stannite-type copper zinc tin sulfide, (110)-plane biaxial strain: +2.25%
functional: PET-OMat-S (machine-learned potential)
cell volume per atom: 20.9 Å³ per atom
lab value: unstrained Cu2ZnSnS4 (I-4): volume = 20.02 Å³/atom (293 K, diffraction)

InPd2Sb in P4/mmm
functional: DFT-PBE
cell volume per atom: 19.0 Å³ per atom

rock-salt europium(II) sulfide, +0.8% strain applied along the [111] axis
functional: DFT-PBE
cell volume per atom: 24.9 Å³ per atom
lab value: unstrained EuS (Fm-3m): volume = 26.58 Å³/atom (diffraction)

Co2LiNaO3 in P212121
functional: PBE+U
cell volume per atom: 11.8 Å³ per atom

Pb3GeSn2 in P3m1
functional: DFT-PBE
cell volume per atom: 37.6 Å³ per atom

RuCoNiSi6 in P3m1
functional: DFT-r2SCAN
cell volume per atom: 13.4 Å³ per atom

Co8GeSi7 in R3
functional: GFN1-xTB (tight binding)
cell volume per atom: 11.6 Å³ per atom

Co6HfSi6Zr2 in C2/m
functional: PET-OMat-S (machine-learned potential)
cell volume per atom: 13.5 Å³ per atom

alpha-FeHO2, (010)-plane biaxial strain: +1%
functional: DFT-PBE
cell volume per atom: 8.9 Å³ per atom
lab value: unstrained FeHO2 (Pnma): volume = 8.63 Å³/atom (273 K, diffraction)

CdS2Zn in R3m
functional: DFT (LDA)
cell volume per atom: 21.3 Å³ per atom

Cd2S2SeZn in P3m1
functional: DFT-PBE
cell volume per atom: 25.3 Å³ per atom

FePd in Pm-3m
functional: EAM (force field)
remark: not the ground state
cell volume per atom: 13.1 Å³ per atom

HfNiSi2 in Pmn21, (001)-plane biaxial strain: +1.5%
functional: DFT-PBEsol
cell volume per atom: 14.0 Å³ per atom

Ga3InS2Se2 in P3m1, (0001)-plane biaxial strain: +3%
functional: PBE+D3(BJ)
cell volume per atom: 25.3 Å³ per atom

sodium arsenide (Na3As) in P63/mmc
functional: r2SCAN+rVV10
cell volume per atom: 24.2 Å³ per atom
lab value: volume = 25.17 Å³/atom (diffraction)

CoOPdS in R3m
functional: SevenNet-l3i5 (machine-learned potential)
cell volume per atom: 13.2 Å³ per atom

Cl2N2Pb2Si in C2/m, under an applied pressure of 2 GPa
functional: PET-MAD-S 1.6 (machine-learned potential)
cell volume per atom: 19.9 Å³ per atom

AlGaO3 in R3
functional: SevenNet-l3i5 (machine-learned potential)
cell volume per atom: 9.8 Å³ per atom

O4Sn3Zn in P4mm
functional: rev-vdW-DF2
cell volume per atom: 17.7 Å³ per atom

AlB4GaN6 in Pm, (001)-plane biaxial strain: -3%
functional: CHGNet 0.3.0 (machine-learned potential)
cell volume per atom: 7.2 Å³ per atom

Cu3Au-type Pt3Zn
functional: PET-OMat-S (machine-learned potential)
cell volume per atom: 15.1 Å³ per atom
lab value: volume = 14.75 Å³/atom (diffraction)

AlAs2Ga in P3m1
functional: SCAN
cell volume per atom: 22.8 Å³ per atom

terbium mononitride (TbN) in Fm-3m, -0.8% strain applied along the [111] axis
functional: DFT-PBE
cell volume per atom: 14.7 Å³ per atom
lab value: unstrained TbN (Fm-3m): volume = 15.01 Å³/atom (diffraction)

BaIP in Cc, (010)-plane biaxial strain: +0.8%
functional: DFT-PBE
cell volume per atom: 37.0 Å³ per atom